First-principles data

| formula | symmetry | case | functional | remark | result | expt. |
|---|---|---|---|---|---|---|
| Sn₅SbAs₆ | Cm | under biaxial strain of +1% in the (100) plane | GGA-PBE | - | theoretical VBM–CBM gap 0.00 eV | - |
| RuAl | P2₁3 | - | GGA-PBEsol | - | theoretical VBM–CBM gap 0.00 eV | RuAl (Pm-3m): band gap = 0 eV (metallic, no gap) |
| CdZnSSe | R3m | under biaxial strain of +1% in the (0001) plane | Stillinger-Weber (force field) | without LO-TO splitting | ω_max(Γ) 418 cm^-1 | - |
| L10 NiFe | P4/mmm | -1.5% biaxial strain in the (001) plane | AM05 | - | N(E) within ~0.2 eV of EF 0.642 states/eV per atom; average band velocity magnitude at EF 4.556 10⁵ m/s; spin polarization near the Fermi level -30.59 %; largest atomic spin magnetic moment 2.521 Bohr magnetons | unstrained Fe0.5Ni0.5 (alloy, Fm-3m): ordered moment = 2.6 μB (for Fe, neutron diffraction and magnetometry) |
| TiCl3 | - | sheet | GGA-PBE | - | magnetic moment 0.25 μB per atom | - |
| fluorite-type TiH₂ | - | uniaxial strain ε = +2.4% along [111] | GGA-PBEsol | without LO-TO splitting | ω_max(Γ) 1340 cm^-1 | - |
| ScNbO₄ | P2₁ | - | GGA-PBE | doubtful: it includes the strain energy of another functional's geometry | formation energy per atom -3.06 eV atom⁻¹ | - |
| Ti₄Ge₃C | Pm | - | GGA-PBEsol | - | N(E) within ~0.2 eV of EF 0.531 states/eV per atom | - |
| NbCrSi | P3m1 | - | GGA-PBEsol | without LO-TO splitting | ω_max(Γ) 393 cm^-1 | - |
| PbAl₂TiO₆ | R32 | - | GGA-PBEsol | doubtful | CBM effective mass 1.92 m_0 | - |
| B2AsN | P-4m2 | - | GGA-PBEsol | - | lowest zone-center optical phonon frequency (negative if imaginary) 306.1 cm^-1 | - |
| InCrO₃ | R3c | under biaxial strain of -2% in the (101̄0) plane | GGA-PBE | - | magnetic moment 0.60 μB per atom | - |
| HfTaC | P3m1 | at the lattice parameters of TiTaC | SevenNet-l3i5 (machine-learned potential) | - | C44 76.92 GPa; Poisson's ratio (Voigt–Reuss–Hill average) 0.355; longitudinal wave velocity of the polycrystalline aggregate 4.990 km/s; polycrystalline transverse sound velocity 2.365 km/s; Debye temperature from elastic constants 331.0 K | - |
| ordered Sn₀.₂Si₀.₈C | R3m | - | PET-MAD-S 1.6 (machine-learned potential) | - | formation energy per atom -0.01 eV atom⁻¹ | - |
| NbMoSe₂S₂ | P6̄m2 | - | PBE+D3(BJ) | - | formation energy per atom -0.91 eV atom⁻¹ | - |
| CuPAsI | Pmm2 | - | PBEsol+SOC | - | theoretical VBM–CBM gap 0.00 eV | - |
| WO₃ | P4/nmm | uniaxial [001] strain of +2.25%, laterally clamped | PET-OMat-S (machine-learned potential) | doubtful | energy relative to the unstrained structure 5.579 meV atom⁻¹; stress along the uniaxial loading direction (positive for tension) 4.884 GPa | - |
| CaSnF₆ | R3̄ | - | GGA-PBE | - | theoretical smallest direct gap 5.388 eV | - |
| rock-salt SnSb | Fm-3m | - | DFT-LDA | - | N(E) within ~0.2 eV of EF 0.433 states/eV per atom; average band velocity magnitude at EF 13.79 10⁵ m/s | - |
| GaSBr | Pmmn | uniaxial strain ε = -1.2% along [010] | SevenNet-0+D3(BJ) (machine-learned potential) | - | energy relative to the unstrained structure 0.537 meV atom⁻¹; stress along the uniaxial loading direction (positive for tension) -0.609 GPa | - |
| MoTi₇N₈ | P2/m | - | GGA-PBEsol | - | formation energy per atom -1.77 eV atom⁻¹ | - |
| TaVS4 | P-6m2 | - | PBE+D3(BJ) | - | formation energy per atom -1.06 eV atom⁻¹ | - |
| WMoS2Se2 | - | sheet, +1.6% uniaxial strain along a shortest lattice vector | GGA-PBE | - | energy relative to the unstrained structure 2.618 meV atom⁻¹; uniaxial membrane stress (negative in compression) 1.802 N/m | - |
| TiCo₆Ge₃Si₃ | P3m1 | - | GGA-PBEsol | - | N(E) within ~0.4 eV of EF 0.721 states/eV per atom; largest atomic spin magnetic moment 0.000 Bohr magnetons | - |
| ordered W₀.₅Mo₀.₅ | Cmmm | under biaxial strain of -1.5% in the (010) plane | PW91 | - | N(E) within ~0.2 eV of EF 0.542 states/eV per atom; average band velocity magnitude at EF 7.499 10⁵ m/s; mean in-plane normal stress in the tension-positive convention -7.601 GPa | - |
| rutile WO₂ | P4₂/mnm | - | GGA-PBE | doubtful | N(E) within ~0.2 eV of EF 0.281 states/eV per atom | - |
| BaCrSb₂ | I4/mmm | - | GGA-PBEsol | - | N(E) within ~0.2 eV of EF 0.761 states/eV per atom; largest atomic spin magnetic moment 3.224 Bohr magnetons | - |
| NiAs-type NiBi | P63/mmc | -1.6% biaxial strain in the (11-20) plane | DFT-LDA | - | N(E) within ~0.2 eV of EF 0.641 states/eV per atom | - |
| ordered Zr₀.₂₅Hf₀.₇₅Si | Pm | at a pressure of 2 GPa | r²SCAN | - | cell volume per atom 16.9 Å^3/atom | - |
| RhNiAl2 | P4/mmm | - | GGA-PBE | without LO-TO splitting | ω_max(Γ) 384 cm^-1 | - |
| Pd3P2S8 | P-3m1 | -0.5% biaxial strain in the (0001) plane | PBE+D3(BJ) | - | CBM effective mass 1.08 m_0 | - |
| ordered PtGe₀.₂₅Si₀.₇₅ | R3m | - | GGA-PBE | doubtful: it includes the strain energy of another functional's geometry | formation energy per atom -0.45 eV atom⁻¹ | - |